{"formula": "Al₃Cu (010) surface", "sg": "C2/m, No. 12", "case": "7.0 Å film", "xc": "PET-OMat-S (machine-learned potential)", "γ_surf [J/m2]": 0.99}
{"formula": "β-GaSe", "sg": "P63/mmc", "case": "sheet, 1 layer", "xc": "HSE06@PBE", "calculated lowest direct band-gap energy E_dir [eV]": 2.937, "observed": "bulk GaSe (P63/mmc): smallest direct gap 1.97 eV (powder, diffuse reflectance)"}